Benchmark for C20H22O4 (C2)

Volume: calculated: r2SCAN+rVV10 8.82 Å³/atom | measured: 9.49 Å³/atom (200 K, diffraction)